{"compound": "indium gallium zinc oxide (InGaZnO4)", "space_group": "R3m", "method": "PBE", "remark": "doubtful", "directionally averaged hole effective mass (harmonic mean) [m_0]": 0.995}
{"compound": "BiSb3Se3Te3", "system": "sheet, +3% uniaxial strain in its plane, at right angles to a shortest lattice vector, other dimensions held", "method": "r²SCAN", "calculated minimum vertical band gap [eV]": 1.064}
{"compound": "Li6Pb5Al", "space_group": "P3m1", "method": "PBEsol", "N(E) within ~0.4 eV of E_F [states/eV per atom]": 0.324}
{"compound": "MgIn3", "space_group": "Pm-3m", "system": "lattice fixed to that of NaIn3", "method": "PBEsol", "calculated band-gap energy [eV]": 0.00}
{"compound": "baddeleyite-type titanium(IV) oxide", "system": "at a pressure of 12 GPa", "method": "PET-MAD-S 1.6 (machine-learned potential)", "atomic volume [Å3/atom]": 9.1, "measured": "TiO2 (P21/c) at ambient pressure: volume 8.68 Å³/atom (diffraction)"}
{"compound": "In3GaP4", "space_group": "R3m", "method": "MACE-MPA-0 (machine-learned potential)", "atomic volume [Å3/atom]": 25.3}
{"compound": "zinc zirconate (ZnZrO3)", "space_group": "R3c", "method": "MACE-MPA-0+D3(BJ) (machine-learned potential)", "atomic volume [Å3/atom]": 12.0}
{"compound": "Ta3CN2", "space_group": "P-3m1", "method": "PBEsol", "N(E) within ~0.4 eV of E_F [states/eV per atom]": 0.375}